[hybrid DFT (HSE06)] 2H-MoTe2 (space group P63/mmc), +1.2% shear strain between [11-20] and [0001]: calculated band gap = 1.20 eV; vs measured: unstrained MoTe2 (2H, P63/mmc): band gap = 1.0 eV (indirect, bulk)
[r2SCAN+D3(BJ)] VMoNbS6 (space group Cm), under biaxial strain of -2% in the (001) plane: lattice constant a = 16.39 Å, lattice constant b = 3.159 Å, lattice constant c = 6.313 Å, density = 4.591 g/cm³, mean distance to the nearest neighbour = 2.359 Å, shortest distance from Nb to its first shell of neighbours = 2.421 Å
[MS1] Na4Au2PSb (space group Amm2) (remark: doubtful): mean electron mass = 0.15 m_e
[DFT (r2SCAN)] CuSi2 (space group P4/mmm) (remark: without LO-TO splitting): top optical phonon = 260 cm-1
[r2SCAN+SOC] KTlTeSe4 (space group Cm) (remark: doubtful: it includes the strain energy of another functional's geometry): energy of formation = -0.46 eV/atom
[SOGGA11] wurtzite gallium(III) nitride (space group P63mc): volume = 11.4 Å³/atom; vs measured: volume = 11.52 Å³/atom (diffraction)
[DFT (LDA)] Cu2AgZn (space group P4mm) (remark: doubtful: it relaxed to a cell whose proportions differ from the given one's by over 8%): density of states within about 0.2 eV of the Fermi level = 0.265 states/eV per atom, mean Fermi velocity = 11.39 10⁵ m/s
[PET-OMat-S (machine-learned potential)] InAl3AsSb3 (space group Amm2): energy of formation = -0.19 eV/atom
[MACE-MPA-0 (machine-learned potential)] Cd2Be2S3Se (space group R3m), uniaxial [1-100] strain of -0.5%: energy relative to the unstrained cell = 0.103 meV/atom, uniaxial stress, positive in tension = -0.314 GPa
[optB88-vdW] MoRuCu (space group I4mm), fixed TaRuCu cell: calculated band gap = 0.00 eV
[DFT (PBEsol)] Ag2NiSn (space group P4/mmm), fixed Cu2NiSn cell: calculated band gap = 0.00 eV
[PBEsol+DMFT] AuNi2Si (space group I4/mcm): largest lasting moment of a d shell in the paramagnet = 0.058 μB, largest instantaneous moment of a d shell = 0.972 μB, mass enhancement of the quasiparticles = 1.288
[DD-r2SCANH] K2CdCl4 (space group C2/m): calculated band gap = 7.02 eV
[SevenNet-l3i5 (machine-learned potential)] CsNaPtH2 (space group R3m) (remark: doubtful: it relaxed to a cell whose proportions differ from the given one's by over 8%): lowest optical phonon at the zone centre (negative if imaginary) = -38.94 cm⁻¹
[hybrid DFT (HSE06)] RbSrBi (space group P4/nmm): lattice constant a = 5.741 Å, lattice constant c = 8.782 Å, density = 4.383 g/cm³, mean distance to the nearest neighbour = 3.499 Å, mean distance from Rb to its nearest neighbour = 3.724 Å
[DFT (r2SCAN)] ScInSe3 (space group P21/m): lowest optical phonon at the zone centre (negative if imaginary) = 26.60 cm⁻¹, mean electronic relative permittivity = 6.629, long-wavelength refractive index (mean over directions) = 2.575
[MACE-MPA-0 (machine-learned potential)] CaCu2As2 (space group P-3m1): volume = 19.6 Å³/atom
[HISS] NbMo2 (space group Cmmm): calculated band gap = 0.00 eV
[optB88-vdW] TiPtS4 (space group P-3m1) (remark: without LO-TO splitting): top optical phonon = 347 cm-1
[HISS] rock-salt ZrN (space group Fm-3m), +6.75% shear strain between [001] and [110]: density of states within about 0.2 eV of the Fermi level = 0.254 states/eV per atom, mean Fermi velocity = 12.51 10⁵ m/s, shear stress = 9.886 GPa
[DFT (PBEsol)] YPd2Cd (space group P63/mmc), at 9 GPa: volume = 18.2 Å³/atom
[DFT (r2SCAN)] Zr7TiC2N2 (space group Imm2): density of states within about 0.4 eV of the Fermi level = 0.572 states/eV per atom, highest zone-centre vibration of the computed cell = 594.4 cm⁻¹, energy of mixing from Zr4CN and Ti4CN in the Cmmm structure = 27.79 meV/atom
[MACE-MPA-0 (machine-learned potential)] NiPt5Fe2 (space group I4/mmm), under biaxial strain of -1.2% in the (001) plane: lowest optical phonon at the zone centre (negative if imaginary) = 63.91 cm⁻¹
[DFT (PBEsol)] BaMgAsF (space group P4/nmm) (remark: without LO-TO splitting): top optical phonon = 315 cm-1